Within DFT (PBEsol), Li4TaBiNb2O12 (space group R3) (-1.5% uniaxial strain along [0001]) is found to have a lattice constant a of 5.198 Å, a lattice constant c of 27.38 Å, a density of 6.184 g/cm³, a mean distance to the nearest neighbour of 1.950 Å, a shortest distance from Li to its first shell of neighbours of 1.956 Å and a longest distance from Li to its first shell of neighbours of 2.251 Å. Ba2 Bi1 Nb1 O6 (space group No. 123) (at p = 4 GPa) was studied in DFT (PBE), where its lattice constant a equals 4.282 Å, its lattice constant c equals 8.544 Å, its density equals 7.129 g/cm³, its mean distance to the nearest neighbour equals 2.247 Å, its shortest distance from Nb to its first shell of neighbours equals 1.915 Å and its longest distance from Nb to its first shell of neighbours equals 2.141 Å. Mn1 P1 S3 (space group No. 12) (uniaxially strained by -3% along [100]) was studied in rev-vdW-DF2, where its lattice constant a equals 5.814 Å, its lattice constant b equals 10.51 Å, its lattice constant c equals 6.680 Å, its density equals 3.088 g/cm³, its mean distance to the nearest neighbour equals 2.138 Å and its shortest distance from P to its first shell of neighbours equals 2.029 Å. In experiments on Mn1 P1 S3 (C2/m), a = 6.08 Å (on the paper's own axes). Ag2Ni3Sn2 (space group C2/m) was studied in DFT (PBEsol), where its lattice constant a equals 11.73 Å, its lattice constant b equals 3.991 Å, its lattice constant c equals 5.302 Å, its density equals 8.963 g/cm³, its mean distance to the nearest neighbour equals 2.548 Å and its β of the conventional cell equals 110.0 °. ordered Mg0.25Cd0.5Hg0.25Se (space group No. 25) (uniaxially strained by +3% along [010]) was studied in DFT (PBE), where its lattice constant a equals 4.375 Å, its lattice constant b equals 8.965 Å, its lattice constant c equals 6.026 Å, its density equals 5.379 g/cm³, its mean distance to the nearest neighbour equals 2.654 Å and its shortest distance from Hg to its first shell of neighbours equals 2.705 Å. Ag1 Al1 Cu2 (space group No. 44) (uniaxially strained by -0.8% along [001]) was studied in DFT (PBEsol), where its lattice constant a equals 3.721 Å, its lattice constant b equals 3.758 Å, its lattice constant c equals 23.00 Å, its density equals 8.113 g/cm³, its mean distance to the nearest neighbour equals 2.612 Å and its shortest distance from Ag to its first shell of neighbours equals 2.644 Å. Within DFT (PBEsol), Co1 Pd3 Si4 (space group No. 6) (+2.4% (001) biaxial strain) is found to have a lattice constant a of 5.599 Å, a lattice constant b of 3.421 Å, a lattice constant c of 5.862 Å, a density of 7.255 g/cm³, a mean distance to the nearest neighbour of 2.357 Å and a shortest distance from Si to its first shell of neighbours of 2.308 Å. Within DFT (PBEsol), LuNi2B2C (space group I4/mmm) is found to have a lattice constant a of 3.431 Å, a lattice constant c of 10.47 Å, a density of 8.783 g/cm³, a mean distance to the nearest neighbour of 1.834 Å, a shortest distance from Lu to its first shell of neighbours of 2.426 Å and a longest distance from Lu to its first shell of neighbours of 2.426 Å. Experiment gives LuNi2B2C (I4/mmm) a = 3.464, c = 10.631 Å (diffraction). Within DFT (PBE), Br6 Cs2 Li1 Sb1 (space group No. 38) is found to have a lattice constant a of 11.97 Å, a lattice constant b of 7.930 Å, a lattice constant c of 7.996 Å, a density of 3.824 g/cm³, a mean distance to the nearest neighbour of 2.925 Å and a shortest distance from Li to its first shell of neighbours of 2.788 Å. VNbC2 (space group P-6m2) (-3% biaxial strain in the (0001) plane) was studied in DFT (PBE), where its lattice constant a equals 2.874 Å, its lattice constant c equals 5.598 Å, its density equals 6.961 g/cm³, its mean distance to the nearest neighbour equals 2.143 Å, its shortest distance from V to its first shell of neighbours equals 2.114 Å and its longest distance from V to its first shell of neighbours equals 2.114 Å. Cd2 Na1 (space group No. 194) (at p = 6 GPa) was studied in DFT (PBE), where its lattice constant a equals 4.905 Å, its lattice constant c equals 5.893 Å, its density equals 6.703 g/cm³, its mean distance to the nearest neighbour equals 2.870 Å and its mean distance from the Na site to its 11 nearest neighbours equals 3.049 Å. Within DFT (PBEsol), Ge1 O6 Si2 (space group No. 21) (uniaxially strained by +1% along [100]) is found to have a lattice constant a of 5.194 Å, a lattice constant b of 9.034 Å, a lattice constant c of 5.639 Å, a density of 2.822 g/cm³, a mean distance to the nearest neighbour of 1.632 Å and a shortest distance from Si to its first shell of neighbours of 1.618 Å. Au1 Cu1 Sn2 (space group No. 164) (uniaxially strained by -3% along [1-100]) was studied in DFT (PBE), where its lattice constant a equals 4.237 Å, its lattice constant c equals 5.351 Å, its density equals 9.698 g/cm³, its mean distance to the nearest neighbour equals 2.709 Å, its shortest distance from Sn to its first shell of neighbours equals 2.743 Å and its longest distance from Sn to its first shell of neighbours equals 2.876 Å. Experiment gives unstrained Au1 Cu1 Sn2 (P-3m1) a = 4.26, c = 5.269 Å (single crystal, X-ray diffraction). ordered Sn0.25Ge0.75Se (space group No. 6) (uniaxially strained by -1% along [100]) was studied in rev-vdW-DF2, where its lattice constant a equals 4.393 Å, its lattice constant b equals 3.973 Å, its lattice constant c equals 11.21 Å, its density equals 5.540 g/cm³, its mean distance to the nearest neighbour equals 2.615 Å and its shortest distance from Sn to its first shell of neighbours equals 2.792 Å. Al1 N3 Sc1 Y1 (space group No. 12) (uniaxially strained by -1.2% along [001]) was studied in DFT (PBE), where its lattice constant a equals 10.57 Å, its lattice constant b equals 3.235 Å, its lattice constant c equals 8.952 Å, its density equals 4.830 g/cm³, its mean distance to the nearest neighbour equals 2.155 Å and its shortest distance from Y to its first shell of neighbours equals 2.300 Å. Pt2Mo-type VNi2 was studied in DFT (PBEsol), where its lattice constant a equals 2.502 Å, its lattice constant b equals 3.523 Å, its lattice constant c equals 7.519 Å, its density equals 8.435 g/cm³ and its mean distance to the nearest neighbour equals 2.491 Å. Experiment gives it a = 2.559, b = 3.549, c = 7.641 Å (diffraction, on the paper's own axes). phenacite-type Ge3N4 (-1% (0001) biaxial strain) was studied in DFT (PBE), where its lattice constant a equals 8.048 Å, its lattice constant c equals 3.128 Å, its density equals 5.184 g/cm³, its mean distance to the nearest neighbour equals 1.845 Å, its shortest distance from Ge to its first shell of neighbours equals 1.839 Å and its longest distance from Ge to its first shell of neighbours equals 1.853 Å. When unstrained Ge3N4 (P63/m) is measured, a = 8.032 Å (powder diffraction). When unstrained Ge3N4 (phase not stated) is measured, the density is 5.25 g/cm³ (300 K). LaPd2Ge2 (space group I4/mmm) (at 8 GPa) was studied in r2SCAN meta-GGA, where its lattice constant a equals 4.287 Å, its density equals 9.008 g/cm³, its mean distance to the nearest neighbour equals 2.624 Å and its mean distance from the La site to its 16 nearest neighbours equals 3.277 Å. Experimentally, LaPd2Ge2 (CeAl2Ga2 type, I4/mmm) at ambient pressure has a = 4.338, c = 10.063 Å. ordered CdS0.8Te0.2 (space group No. 160) was studied in DFT (PBEsol), where its lattice constant a equals 4.212 Å, its lattice constant c equals 51.84 Å, its density equals 5.116 g/cm³ and its mean distance to the nearest neighbour equals 2.550 Å. Within DFT (PBEsol), C1 Mn1 Na3 O7 P1 (space group No. 11) (uniaxially strained by +1% along [001]) is found to have a lattice constant a of 5.129 Å, a lattice constant b of 6.683 Å, a lattice constant c of 9.061 Å, a density of 2.982 g/cm³, a mean distance to the nearest neighbour of 1.695 Å and a shortest distance from P to its first shell of neighbours of 1.547 Å. When C1 Mn1 Na3 O7 P1 (P21/m) is measured, a = 8.99, b = 6.74, c = 5.16 Å (synchrotron powder XRD, on the paper's own axes). When unstrained C1 Mn1 Na3 O7 P1 (sidorenkite, P21/m) is measured, the density is 2.98 g/cm³ (single crystal, calculated from X-ray cell). chalcopyrite CuGaSe2 was studied in DFT (PBE), where its lattice constant a equals 5.688 Å, its lattice constant c equals 11.29 Å, its density equals 5.296 g/cm³, its mean distance to the nearest neighbour equals 2.446 Å, its shortest distance from Ga to its first shell of neighbours equals 2.478 Å and its longest distance from Ga to its first shell of neighbours equals 2.478 Å. When it is measured, a = 5.596, c = 11.004 Å (298 K, X-ray diffraction) and the density is 5.56 g/cm³ (chalcopyrite). LiNbO3-type ZnGeO3 (-2% (0001) biaxial strain) was studied in DFT (PBEsol), where its lattice constant a equals 4.934 Å, its lattice constant c equals 13.30 Å, its density equals 6.607 g/cm³, its mean distance to the nearest neighbour equals 1.881 Å, its shortest distance from O to its first shell of neighbours equals 1.863 Å and its longest distance from O to its first shell of neighbours equals 1.952 Å. VNbO4 (space group Cmmm) was studied in DFT (PBEsol), where its lattice constant a equals 6.572 Å, its lattice constant b equals 6.661 Å, its lattice constant c equals 2.962 Å, its density equals 5.324 g/cm³, its mean distance to the nearest neighbour equals 1.979 Å and its shortest distance from Nb to its first shell of neighbours equals 1.987 Å. Within r2SCAN meta-GGA, As2 P1 Tl1 Zn3 (space group No. 187) is found to have a lattice constant a of 3.953 Å, a lattice constant c of 11.21 Å, a density of 6.364 g/cm³, a mean distance to the nearest neighbour of 2.504 Å, a shortest distance from P to its first shell of neighbours of 2.282 Å and a longest distance from P to its first shell of neighbours of 2.408 Å. Within DFT (PBE), Ge4 Ni1 Pd1 Pt2 (space group No. 6) (at p = 1.5 GPa) is found to have a lattice constant a of 5.671 Å, a lattice constant b of 3.647 Å, a lattice constant c of 6.126 Å, a density of 11.09 g/cm³ and a mean distance to the nearest neighbour of 2.462 Å. ordered Hf0.5Ti0.5O2 (space group No. 14) was studied in DFT (PBEsol), where its lattice constant a equals 5.598 Å, its lattice constant b equals 4.730 Å, its lattice constant c equals 5.614 Å, its density equals 7.066 g/cm³, its mean distance to the nearest neighbour equals 1.968 Å and its β of the conventional cell equals 113.3 °. In the lab, Hf0.5Ti0.5O2 (Pbcn) shows a density of 7.21 g/cm³. CuAu-ordered GaSb0.5As0.5 (space group No. 115) was studied in DFT (PBE), where its lattice constant a equals 4.235 Å, its lattice constant c equals 5.983 Å, its density equals 5.201 g/cm³, its mean distance to the nearest neighbour equals 2.565 Å, its shortest distance from Ga to its first shell of neighbours equals 2.535 Å and its longest distance from Ga to its first shell of neighbours equals 2.652 Å. S2 Te1 Zn3 (space group No. 119) (-4.5% (001) biaxial strain) was studied in DFT (PBE), where its lattice constant a equals 3.855 Å, its lattice constant c equals 17.82 Å, its density equals 4.863 g/cm³, its mean distance to the nearest neighbour equals 2.398 Å, its shortest distance from Zn to its first shell of neighbours equals 2.360 Å and its longest distance from Zn to its first shell of neighbours equals 2.592 Å. B2 Cr1 Ir2 Mn1 (space group No. 38) was studied in DFT (PBE), where its lattice constant a equals 2.946 Å, its lattice constant b equals 15.22 Å and its lattice constant c equals 8.796 Å. Sr2RuNbO6 (space group P4/mmm) (+3% biaxial strain in the (001) plane) was studied in DFT (PBE), where its lattice constant a equals 4.154 Å, its lattice constant c equals 7.875 Å, its density equals 5.686 g/cm³, its mean distance to the nearest neighbour equals 2.160 Å, its shortest distance from Ru to its first shell of neighbours equals 2.007 Å and its longest distance from Ru to its first shell of neighbours equals 2.077 Å. ordered MoS0.5Se0.75Te0.75 (space group No. 6) was studied in PBE+D3(BJ), where its lattice constant a equals 5.948 Å, its lattice constant b equals 3.304 Å, its lattice constant c equals 12.77 Å, its density equals 7.068 g/cm³, its mean distance to the nearest neighbour equals 2.555 Å and its β of the conventional cell equals 92.40 °. B4 Co21 Nd5 (space group No. 191) was studied in DFT (PBE), where its lattice constant a equals 5.085 Å and its lattice constant c equals 17.56 Å. Measurements on it find a = 5.099, c = 17.652 Å (diffraction).